Calculated properties

Pb$_2$SSe (P4/mmm), +2% uniaxial strain along [001]; LAK; average volume per atom: 30 Å3/atom
lead zirconate titanate 50/50 (I4mm), -2.4% biaxial strain in the (001) plane; r2SCAN (remark: doubtful); lattice parameter c: 8.879 Å; shortest Zr–neighbor distance in the first coordination shell: 1.919 Å; maximum first-shell bond length around zirconium: 2.693 Å; out-of-plane strain ε$_⊥$ for the (001) orientation: 6.148 %
cubic perovskite YAlO3 (Pm-3m); HSE06@PBE; calculated band gap: 4.7 eV
CdZnSSe (P3m1), +1.5% biaxial strain in the (0001) plane, other dimensions held; TASK; m$_e$*: 0.19 m0
K$_2$VNbO$_6$ (Fm$\bar{3}$m); r2SCAN (remark: doubtful); m$_e$*: 0.43 m0
Pt$_2$ZnAg (P4/mmm), -1% biaxial strain in the (001) plane; PBEsol; average volume per atom: 15 Å3/atom
Cs2IrCl3I3 (R3m); PBE; calculated band gap: 0.0 eV
LaPt2Si2 (P4/nmm); PBE; unit cell dimension a: 4.330 Å; lattice parameter c: 9.906 Å; density ρ: 10.46 g/cm3; average distance from each atom to its closest neighbor: 2.635 Å; shortest Pt–neighbor distance in the first coordination shell: 2.470 Å; maximum first-shell bond length around platinum: 2.516 Å [experiment: a = 4.282, c = 9.827 Å (CaBe2Ge2-type tetragonal, powder X-ray diffraction)]
barium lead oxide (Imma), -1.5% uniaxial strain along [100], other dimensions held; LDA (remark: doubtful); hole effective mass (harmonic mean over directions): 1.529 m0
InGaPAs (P$\bar{4}$m2), -0.75% biaxial strain in the (001) plane; GFN1-xTB (tight binding); average volume per atom: 24 Å3/atom
WMo3S3Se5 (P3m1), -3% biaxial strain in the (0001) plane; GFN1-xTB (tight binding) (remark: doubtful: it relaxed to a cell whose proportions differ from the given one's by over 8%); hole effective mass (harmonic mean over directions): 1.246 m0; strain energy E$_s$: 19.68 meV per atom; average of the two in-plane principal stresses (tension taken as positive): -5.862 GPa
LiAuO2 (C2/c); PBE; average volume per atom: 14 Å3/atom
alpha-VSO$_5$, spins ferromagnetic; LDA; net magnetic moment μ: 0.1 Bohr magnetons per atom
moly disulfide, two-dimensional structure, +4.5% biaxial strain in its plane; REBO (force field); softest optical mode frequency at q = 0 (negative if unstable): 276.8 cm-1
hexagonal diamond Si (P63/mmc), +2.4% biaxial strain in the (0001) plane; spline MEAM (force field); strain energy E$_s$: 16.21 meV per atom; average of the two in-plane principal stresses (tension taken as positive): 5.391 GPa
PbHfO$_2$S (P4/mmm), at 5 GPa; rev-vdW-DF2; m$_e$*: 0.17 m0